Simulation summary

When Cd0.5Zn0.5Se (alloy, F-43m) is measured, the band gap is 2.1 eV (experimental value quoted from Adachi's 2009 compilation). Calculations on ordered Cd0.5Zn0.5Se in Pmc2_1, orthorhombic with HSE06 yield a calculated Eg of 1.5 eV.